First-principles data

FeMn3Ti4 (I4/mmm), uniaxially strained by +1.6% along [001]; r2SCAN; lattice parameter a: 4.168 Å; c: 24.02 Å; theoretical density: 6.562 g/cm3; mean NN distance: 2.564 Å; d_min(Ti–first shell): 2.562 Å; longest Ti–neighbour distance in the first coordination sphere: 2.580 Å
Mg3LaSc2 (P4/mmm); r2SCAN; lattice parameter a: 3.563 Å; c: 12.20 Å; theoretical density: 3.234 g/cm3; mean NN distance: 3.176 Å
CoRhIrV (Pmmm), pressure: 8 GPa; r2SCAN; lattice parameter a: 3.572 Å; unit cell dimension b: 3.706 Å; c: 3.728 Å; theoretical density: 13.62 g/cm3; mean NN distance: 2.574 Å; d_min(Co–first shell): 2.574 Å
Sn6S5 (C2/m), uniaxially strained by -1.6% along [001]; r2SCAN; lattice parameter a: 7.130 Å; unit cell dimension b: 12.92 Å; c: 6.481 Å; theoretical density: 5.255 g/cm3; mean NN distance: 2.657 Å; d_min(S–first shell): 2.627 Å
PtSnNbS6 (P3m1), pressure: 4 GPa; r2SCAN+rVV10; lattice parameter a: 3.498 Å; c: 16.05 Å; theoretical density: 5.851 g/cm3; mean NN distance: 2.460 Å; d_min(S–first shell): 2.369 Å; longest S–neighbour distance in the first coordination sphere: 2.521 Å
VNbLu2O8 (C2), pressure: 1.5 GPa; PBEsol; lattice parameter a: 7.001 Å; unit cell dimension b: 10.80 Å; c: 4.976 Å; theoretical density: 7.539 g/cm3; mean NN distance: 1.873 Å; d_min(Lu–first shell): 2.222 Å
PtPdFeMg (Pmmm); r2SCAN; lattice parameter a: 3.557 Å; unit cell dimension b: 5.812 Å; c: 11.40 Å; theoretical density: 10.76 g/cm3; mean NN distance: 2.674 Å
CuNa2F4 (P21/c), (010) in-plane biaxial strain of +2.4%; r2SCAN; lattice parameter a: 3.335 Å; unit cell dimension b: 8.979 Å; c: 5.703 Å; theoretical density: 3.610 g/cm3; mean NN distance: 2.021 Å; d_min(F–first shell): 1.896 Å [experiment: CuNa2F4 (P21/c): a = 3.267 Å (single crystal, single-crystal X-ray diffraction, on the paper's own axes)]
MgCdS2 (P4/mmm), at 6 GPa; HSE06; lattice parameter a: 3.698 Å; c: 5.234 Å; theoretical density: 4.659 g/cm3; mean NN distance: 2.615 Å; d_min(Mg–first shell): 2.615 Å; longest Mg–neighbour distance in the first coordination sphere: 2.617 Å
C7H4NiO2S7 (C2/c); r2SCAN+D3(BJ); lattice parameter a: 11.82 Å; unit cell dimension b: 15.83 Å; c: 8.240 Å; theoretical density: 2.140 g/cm3; mean NN distance: 1.444 Å; conventional unit cell angle β: 125.7 degrees
TiSn2Se5Te (P3m1); r2SCAN+rVV10; lattice parameter a: 3.785 Å; c: 18.89 Å; theoretical density: 5.726 g/cm3; mean NN distance: 2.694 Å
AsCl5 (C2/m), at 0.5 GPa; HSE06+D3; lattice parameter a: 16.06 Å; unit cell dimension b: 7.876 Å; c: 9.114 Å; theoretical density: 2.582 g/cm3; mean NN distance: 2.190 Å; d_min(As–first shell): 2.079 Å
AlFe2Mn (I4/mmm); PBEsol; lattice parameter a: 3.974 Å; c: 5.610 Å; theoretical density: 7.258 g/cm3; mean NN distance: 2.432 Å
ordered TiPtS3Te0.5Se0.5 (P1); r2SCAN+D3(BJ); lattice parameter a: 6.632 Å; unit cell dimension b: 6.891 Å; c: 6.899 Å; theoretical density: 6.051 g/cm3; mean NN distance: 2.388 Å
Nb4Al (Fmmm), -1.5% uniaxial strain along [001]; r2SCAN; lattice parameter a: 3.423 Å; unit cell dimension b: 4.456 Å; c: 22.84 Å; theoretical density: 7.601 g/cm3; mean NN distance: 2.786 Å; d_min(Nb–first shell): 2.770 Å
BaSc4Ga5 (P4/mmm); r2SCAN; lattice parameter a: 3.484 Å; c: 17.31 Å; theoretical density: 5.259 g/cm3; mean NN distance: 2.957 Å